Task: estimate the a Pourbaix diagram (r²SCAN, with tabulated energies of ions and oxides) result for YTa3N6 (P21/m) (pH: 7).
Answer: energy above the Pourbaix hull at pH = 7 and E = 0 V 1.15 eV/atom, dissolved plus gaseous atom fraction on an O- and H-free basis (pH = 7, E = 0 V) 60 % and V(O-containing solid products)/V(parent) at pH 7, E = 0 V 1.4